Computed values

GW (G0W0@PBE) run on wurtzite CdS in P63mc, at 3 GPa finished: calculated smallest valence-to-conduction band gap at the same k-point = 2.035 eV; vs experimental value: CdS (P63mc) at ambient pressure: band gap 2.42 eV (bulk)
HSE06@PBE run on CdO2Sn in P4mm, tetragonal finished: calculated smallest valence-to-conduction band gap at the same k-point = 1.459 eV
DFT (PBE) run on AgTa2Sb3 in P-4m2 finished: volume = 21.2 Å³ per atom
r²SCAN+D3(BJ) run on phosphorus trioxide (P2O3) in Fd-3m, cubic finished: volume = 16.5 Å³ per atom; vs experimental value: P2O3 (P21/m): volume 16.60 Å³/atom (diffraction)
DFT (PBEsol) run on Co2MoTa in Cmmm, orthorhombic, +1.2% shear strain between [001] and [100] finished: calculated E_gap = 0.00 eV
DFT (PBE) run on Si3Ti3V2 in P6_3/mcm, hexagonal, +3% biaxial strain in the (10-10) plane, other dimensions held finished: calculated E_gap = 0.00 eV
PET-OMat-S (machine-learned potential) run on AlMnZr2 in Fm-3m, cubic finished: longitudinal sound speed in the polycrystalline material = 5.232 km/s, transverse sound velocity vt of the polycrystalline aggregate = 2.308 km/s, θD from elastic constants = 296.7 K
MACE-MPA-0 (machine-learned potential) run on Ba3MgO12Sn4 in Pmm2, orthorhombic finished: volume = 14.4 Å³ per atom
DFT (PBEsol) run on Fe12PdPt3 in I4/mmm, tetragonal, +2% uniaxial strain along [001] finished: volume = 12.4 Å³ per atom
GFN1-xTB (tight binding) run on Ga2InN3 in R3, rhombohedral, -0.8% uniaxial strain along [0001] finished: volume = 14.2 Å³ per atom
DFT-LDA run on C3Ti4 in R-3m, rhombohedral, -3% biaxial strain in the (10-10) plane finished: density of states N(E) averaged over approximately EF ± 0.2 eV = 0.668 states/eV per atom
DFT (PBEsol) run on HfO5W in Amm2, orthorhombic finished: E_f = -2.69 eV/atom
rev-vdW-DF2 run on platinum (Pt), at 8 GPa finished: volume = 15.1 Å³ per atom; vs experimental value: Pt (Fm-3m) at ambient pressure: volume 15.08 Å³/atom (diffraction)
r²SCAN+rVV10 run on hexagonal boron nitride, -4.5% biaxial strain in the (0001) plane finished: volume = 8.0 Å³ per atom; vs experimental value: unstrained BN (P63/mmc): volume 9.04 Å³/atom (diffraction)
PET-OMat-S (machine-learned potential) run on CoPt3Ge2Si2 in P4mm finished: volume = 14.8 Å³ per atom
PET-OMat-S (machine-learned potential) run on C3Si2Sn in Cm, monoclinic, -0.75% biaxial strain in the (001) plane finished: volume = 12.2 Å³ per atom
GFN1-xTB (tight binding) run on Ga2In3N6Sb in P3m1, trigonal finished: softest optical mode frequency at q = 0 (negative if unstable) = -66.15 cm-1
PBE+U run on ordered Zr0.5Ti0.5O2 in P-4m2, tetragonal, at 6 GPa finished: calculated E_gap = 2.84 eV; vs experimental value: Zr0.5Ti0.5O2 (alloy, Pbcn) at ambient pressure: band gap 3.65 eV (diffuse reflectance at room temperature)
DFT (PBEsol) run on TaNbO5 in P2/m, -1% biaxial strain in the (100) plane (remark: doubtful) finished: me* = 0.65 m0
DFT (PBE) run on ordered CdMnSe0.5Te1.5 in P3m1, trigonal, +1% uniaxial strain along [1-100] finished: mean lateral strain ε_lat = -0.361 %
DFT (PBE) run on titanium dioxide (TiO2) in Fd-3m, cubic, at 4.5 GPa finished: volume = 23.6 Å³ per atom; vs experimental value: TiO2 (P42/mnm) at ambient pressure: volume 10.41 Å³/atom (diffraction)
DFT (PBE) run on In2GaN3 in Pm (remark: doubtful: it includes the strain energy of another functional's geometry) finished: E_f = 0.00 eV/atom
DFT (PBEsol) run on AlB5N6 in P3m1, trigonal finished: θD from elastic constants = 1520 K
r²SCAN+rVV10 run on HfO8Ti2V in Cmmm, orthorhombic, +1.6% uniaxial strain along [100] finished: net magnetic moment μ = 0.08 μ_B/atom